Computed values

LDA run on RuNiGe4 (R-3m), in the unit cell of RuNiSi4 finished: density of states within about 0.2 eV of the Fermi level = 0.369 states/eV per atom
PBEsol run on hexagonal dinickel silicide (remark: doubtful: it includes the strain energy of another functional's geometry) finished: energy of formation = -0.56 eV/atom; vs observed: Ni2Si (anti-PbCl2 type, low-temperature form, Pnma): formation enthalpy -132 kJ/mol (298 K)
PBE run on Y2TaNbO8 (C2), +2.4% biaxial strain parallel to (010), zero out-of-plane strain finished: computed band gap = 3.64 eV
r2SCAN run on Hf5ZrCN5 (Cm), uniaxially strained by -1.6% along [001] finished: computed band gap = 0.00 eV
LDA run on RbPbIClBr (Pmmm) finished: computed band gap = 0.96 eV
rev-vdW-DF2 run on GeGa2Te4 (R3m), +0.8% isotropic strain within the (0001) plane finished: energy relative to the unstrained cell = 0.962 meV/atom, mean in-plane stress, positive in tension = 0.692 GPa
PBEsol run on Ti5CN4 (R-3m), +1% biaxial strain in the (0001) plane finished: volume = 9.5 Å³/atom
PBE run on Mg3Cd5Te8 (Amm2), Amm2 order with 38% unlike pairs finished: energy of formation = -0.61 eV/atom
PBEsol run on RbLiTa2O6 (Fm-3m) finished: bulk modulus = 205 GPa
PBE run on IrCo2 (C2/c), -2.25% biaxial strain in the (001) plane, other dimensions held (remark: doubtful) finished: density of states within about 0.2 eV of the Fermi level = 1.432 states/eV per atom, energy relative to the unstrained cell = 22.80 meV/atom
PBEsol run on SiSe2 (silicon diselenide) (I-42d) (remark: without LO-TO splitting) finished: top optical phonon = 443 cm-1; vs observed: SiSe2 (bulk chain structure of edge-sharing tetrahedra, Ibam): highest zone-centre phonon 515 cm⁻¹ (Raman)
SCAN run on AlBP2 (P3m1) finished: mean electron mass = 0.42 m_e